First-principles data

Cd₄SSe₂Te (Cm) by DFT (PBE) → mean atomic volume 30.0 Å^3/atom
BaCa2As2 (Cmc21) by DFT (PBEsol) → mean atomic volume 30.3 Å^3/atom
Cd₃Zn₄S₄Se₃ (R3m) by SevenNet-l3i5+D3(BJ) (machine-learned potential) → mean atomic volume 23.2 Å^3/atom
RuMoN₂ (R3̄m), at 8 GPa by WC → mean atomic volume 9.5 Å^3/atom
anatase-type ZrO2 (I41/amd) by PET-OMat-S (machine-learned potential) → mean atomic volume 14.6 Å^3/atom [measured: ZrO2 (P21/c): volume = 11.74 Å³/atom (diffraction)]
CsPbI3 (Pm-3m) by DFT (r2SCAN) → mean atomic volume 50.5 Å^3/atom [measured: CsPbI3 (Pnma): volume = 44.39 Å³/atom (293 K, diffraction)]
Bi₂Cr₂Al₂O₉ (Pbam) by PBE+U → mean atomic volume 13.2 Å^3/atom
Cu₂NF (P4̄m2) by vdW-DF-cx → mean atomic volume 11.6 Å^3/atom
rock-salt HfC (Fm-3m) by DFT (PBE) → mean atomic volume 12.6 Å^3/atom
Ga₂AlPAs₂ (Pm), +2% isotropic strain within the (001) plane by DFT (PBEsol) → mean atomic volume 22.6 Å^3/atom
GeBiSb3Te7 (P3m1) by rev-vdW-DF2 → mean atomic volume 32.1 Å^3/atom
Bi₄Te₂Se (R3̄m), uniaxial [11̄00] strain of +0.8% by PET-OMAD-S+D3(BJ) (machine-learned potential) → mean atomic volume 30.5 Å^3/atom
HgGaTe2 (R-3m) by DFT (PBEsol) → mean atomic volume 25.7 Å^3/atom
Cu2Sc2S3Se (C2), at 1 GPa by PET-MAD-S 1.6 (machine-learned potential) → mean atomic volume 21.3 Å^3/atom
AlBNP (P6̄m2) by r2SCAN+D3(BJ) → mean atomic volume 15.6 Å^3/atom
Bi₅SbSe₄Te₅ (Cm), -2.4% isotropic strain within the (001) plane by GFN1-xTB (tight binding) → mean atomic volume 27.6 Å^3/atom
Bi8Se3S (P3m1) by PBE+D3(BJ) → mean atomic volume 29.8 Å^3/atom
NbMo₃S₇Se (P3m1), -1% isotropic strain within the (0001) plane by GFN1-xTB (tight binding) (remark: doubtful: it relaxed to a cell whose proportions differ from the given one's by over 8%) → mean atomic volume 17.3 Å^3/atom
MgInAlO₄ (R3m), at 3 GPa by DFT (PBEsol) → mean atomic volume 11.0 Å^3/atom
ordered Sn₀.₅Ge₀.₅ (P3̄m1) by PET-MAD-S 1.6 (machine-learned potential) → mean atomic volume 29.1 Å^3/atom
CsCu₂Cl₃ (Cmcm), +1.6% isotropic strain within the (001) plane by PET-OMat-S+D3(BJ) (machine-learned potential) → mean atomic volume 25.8 Å^3/atom [measured: unstrained CsCu2Cl3 (Cmcm): volume = 26.32 Å³/atom (diffraction)]
HfSb (Pm3̄m) by DFT (PBEsol) → mean atomic volume 21.5 Å^3/atom
PbCuOS (Pmmm) by DFT (PBE) → mean atomic volume 18.4 Å^3/atom
Sc2GaAl (Cmmm), +0.8% biaxial strain in the (100) plane by PET-OMAD-S (machine-learned potential) → mean atomic volume 18.6 Å^3/atom